First-principles data

Sn3Si (P3m1), -1% biaxial strain in the (0001) plane by PBE → atomic volume 31.6 A^3/atom
ordered Mg0.5Zn0.5Se (R3m) by PBEsol → orientationally averaged effective hole mass (harmonic average) 0.306 mₑ
Co2 Pd1 Si6 (P-3m1) by SevenNet-0 (machine-learned potential) → atomic volume 13.9 A^3/atom
Ba2 O6 Sn1 Ti1 (P4/mmm), ε_biax = +2.4% in the (001) plane by PBEsol → lattice strain perpendicular to the (001) planes -1.447 %
Al1 As1 Ga2 P4 (P-4m2) by PBEsol → lattice parameter a 3.899 Å, c-axis length 11.18 Å, ρ 3.568 g cm⁻³, mean nearest-neighbour (NN) spacing 2.382 Å
SiC (P-6m2) by rSCAN → atomic volume 9.0 A^3/atom; vs experiment: SiC (R3m): volume = 10.33 Å³/atom (diffraction)
Mn2 O4 Sr1 (Fddd), in the unit cell of CaMn2O4 by PBE → mean nearest-neighbour (NN) spacing 1.964 Å, Sr-site bond length averaged over the 4 nearest neighbours 2.350 Å
GeSiO4 (P2) by r2SCAN (remark: doubtful) → orientationally averaged effective hole mass (harmonic average) 4.886 mₑ
Hf2 La1 O7 Y1 (Imma), ε_biax = -1% in the (100) plane by SevenNet-l3i5 (machine-learned potential) → atomic volume 13.6 A^3/atom
Cd3ZnSe4 (Pm), +1.6% uniaxial strain along [100] by r2SCAN → calculated minimum direct band gap 1.085 eV
zinc-blende GeC, ε_biax = -0.75% in the (110) plane by HSE06@PBE → calculated minimum direct band gap 4.675 eV
KLi2AuO2 (Imm2) by PBE → formation enthalpy -1.00 eV per atom
Cr3 Ga1 O1 (Pm-3m), in the unit cell of Cr3GaN by PBEsol → bulk modulus B 251 GPa
ordered Hf0.25Ti0.25Zr0.5O2 (C222) by HSE06 → calculated band gap 4.66 eV
Cs2 F6 Pb1 (Fm-3m), pressure: 1 GPa by r2SCAN → lattice parameter a 9.048 Å, ρ 5.263 g cm⁻³, mean nearest-neighbour (NN) spacing 2.329 Å, shortest Pb–neighbor distance in the first coordination shell 2.079 Å, longest Pb bond length in the first coordination shell 2.079 Å, relative volume change -5.436 %
Al1 N2 Ti1 (P-4m2) by PET-MAD-S 1.6 (machine-learned potential) → lowest q = 0 optical phonon frequency ν_opt (minus sign if imaginary) 290.1 cm-1
Ni5 Pd1 (P-3m1) by PBE → N(E) within ~0.4 eV of EF 1.607 states/eV per atom, spin polarisation in the vicinity of the Fermi level -68.76 %, maximum spin magnetic moment on a single atom 0.738 μ_B
S1 Se1 V1 (P-3m1) by PBE+D3(BJ) → atomic volume 18.0 A^3/atom
Al1 O3 Y1 (R32) by r2SCAN → atomic volume 11.4 A^3/atom; vs experiment: Al1 O3 Y1 (P63/mmc): volume = 12.34 Å³/atom (diffraction)
Mo2SSe3, sheet, +3% uniaxial strain along a shortest lattice vector, other dimensions held by Stillinger-Weber (force field) → E_strain 8.669 meV atom⁻¹, σ2D (uniaxial, tensile positive) 2.929 N/m
Fe1 Pt3 (Pm-3m), in the unit cell of Ni3Fe by EAM (force field) → polycrystalline longitudinal sound velocity 5.525 km/s, shear sound speed (polycrystalline) 1.622 km/s, Debye characteristic temperature from elastic data 246.8 K
ScGaAl2N4 (Pm), +0.8% biaxial strain in the (001) plane by PET-MAD-S 1.6 (machine-learned potential) → atomic volume 11.7 A^3/atom
Bi1 Co1 S3 (P4mm), under uniaxial strain of -1% in the [001] direction by PBE → calculated band gap 0.00 eV
C1 Hf1 Mo1 N1 (P3m1) by PW91 → N(E) within ~0.2 eV of EF 0.358 states/eV per atom, Fermi-surface average of vF 3.541 10⁵ m/s
Cr1 F12 Pt1 Rb4 (R-3m) by PBEsol → net magnetic moment μ 0.11 μB per atom
In2GaAlN4 (I-4), +3% biaxial strain in the (001) plane by PBEsol → lattice parameter a 4.874 Å, c-axis length 8.910 Å, ρ 6.000 g cm⁻³, mean nearest-neighbour (NN) spacing 1.985 Å, shortest Al–neighbor distance in the first coordination shell 1.911 Å, longest Al bond length in the first coordination shell 1.911 Å
Cr1 O3 Pb1 (Pm-3m) by optB88-vdW (remark: not the ground state) → N(E) within ~0.2 eV of EF 0.604 states/eV per atom, spin polarisation in the vicinity of the Fermi level 99.92 %, maximum spin magnetic moment on a single atom 1.963 μ_B; vs experiment: ordered moment = 1.9 μB (for Cr, neutron diffraction)
TaNbP2 (P3m1) by r2SCAN → formation enthalpy -0.22 eV per atom
cubic Cs3Sb (Fm-3m) by PBEsol (remark: without LO-TO splitting) → highest phonon wavenumber at q = 0 (without LO–TO splitting) 73 cm-1
N5 Ta2 W3 (Cm), ε_biax = -1.5% in the (010) plane by MACE-MPA-0 (machine-learned potential) → E_strain 9.310 meV atom⁻¹, mean biaxial stress (tension positive) -9.888 GPa
Au1 Mn2 Zn1 (P4/mmm) by revTPSS (remark: not the ground state) → calculated band gap 0.00 eV
Bi1 Ga2 N3 (P3m1) by PET-OMat-S (machine-learned potential) → lowest q = 0 optical phonon frequency ν_opt (minus sign if imaginary) -25.05 cm-1